Calculated properties

NiAs-type NbS (space group P63/mmc) by r2SCAN+SOC => cell volume per atom 15.6 Å^3/atom [experimental value: volume = 15.42 Å³/atom (diffraction)]
monoclinic Al2GaIn5N4Sb4 (space group No. 6) by PET-MAD-S 1.6 (machine-learned potential) => cell volume per atom 22.2 Å^3/atom
cubic ordered Cd0.5Zn0.5 (space group No. 221) by HSE06 (remark: doubtful) => average electron speed at the Fermi level 16.88 10⁵ m/s
PdSi2 (space group I4/mmm) by OFR2 => mean density of states in a window of roughly ±0.2 eV centred on EF 0.451 states/eV per atom, average electron speed at the Fermi level 6.945 10⁵ m/s, E − E(C2/m) 242.9 meV/atom
triclinic C3H5NTe2 (space group No. 2) by rVV10 => formation enthalpy 0.09 eV atom⁻¹
Sc3Hf2TaPt6 (space group Cmmm) by PBEsol => mean density of states in a window of roughly ±0.4 eV centred on EF 0.810 states/eV per atom
hexagonal Ga6IrSeTe (space group No. 174) by r²SCAN (remark: doubtful) => mean density of states in a window of roughly ±0.4 eV centred on EF 0.303 states/eV per atom
rhombohedral C3In4 (space group No. 166) by SevenNet-0 (machine-learned potential) => formation enthalpy 0.91 eV atom⁻¹
rhombohedral CGaHf2 (space group No. 160), pressurized to 4 GPa by r2SCAN+SOC (remark: doubtful: the average over energy may be far from the value at the Fermi level itself, and can even change the other way) => mean density of states in a window of roughly ±0.2 eV centred on EF 0.244 states/eV per atom
monoclinic Ga2GeIn2O8 (space group No. 12) by MACE-MPA-0 (machine-learned potential) => bulk modulus K 133 GPa
cubic cesium hexachlororhenate (Cs2ReCl6) (space group No. 225) by HSE06 => magnetic moment 0.33 μB per atom
trigonal Cu3Nb2S8 (space group No. 164) by LDA => magnetic moment 0.00 μB per atom
tetragonal Cs3F6Ti (space group No. 139) by SCAN => magnetic moment 0.10 μB per atom
AsCu3 (space group Pm-3m) by rev-vdW-DF2 => formation enthalpy 0.04 eV atom⁻¹ [experimental value: AsCu3 (phase not stated): formation enthalpy = -11.715 kJ/mol (298.15 K)]
rhombohedral Al2C3V5 (space group No. 166) by PBEsol => formation enthalpy -0.59 eV atom⁻¹
CdSc2SnO6 (space group R3) by MS-B86bl => hole effective mass (harmonic mean over directions) 1.740 m_e
monoclinic NaO5PZr (space group No. 15), +3.6% equibiaxial strain in (001), other strain components zero by DD-r2SCANH => absorption edge at α = 10 μm⁻¹ 7.807 eV, optical reflectance for 589 nm light 5.862 %, n(589 nm) 1.639, extinction coefficient κ (λ = 589 nm) 0.000, n(193 nm) 1.854, extinction coefficient κ (λ = 193 nm) 0.000
tetragonal Pd2Si (space group No. 139), +2.25% shear deformation between [100] and [001] by PBEsol (remark: doubtful) => average electron speed at the Fermi level 7.891 10⁵ m/s
trigonal AgCo3Ir2 (space group No. 156) by WC (remark: doubtful: it includes the strain energy of another functional's geometry) => formation enthalpy 0.17 eV atom⁻¹
CsO2I (space group C2/c) by MGGAC => absorption edge at α = 10 μm⁻¹ 4.399 eV, optical reflectance for 589 nm light 11.59 %, n(589 nm) 2.033, extinction coefficient κ (λ = 589 nm) 0.000, n(193 nm) 1.517, extinction coefficient κ (λ = 193 nm) 0.768
trigonal CI2La2 (space group No. 164) by LDA (remark: doubtful: the gap is so narrow that the bands may be inverted) => hole effective mass (harmonic mean over directions) 1.572 m_e
tetragonal Cu3NbTi4 (space group No. 123) by LDA (remark: doubtful: it includes the strain energy of another functional's geometry) => formation enthalpy 0.03 eV atom⁻¹
rhombohedral HgLa2Rh3 (space group No. 166) by LDA (VWN)+SOC => mean density of states in a window of roughly ±0.2 eV centred on EF 0.709 states/eV per atom
Ti8Ru3Cu5 (space group P4mm) by LDA (remark: doubtful: it includes the strain energy of another functional's geometry) => formation enthalpy -0.15 eV atom⁻¹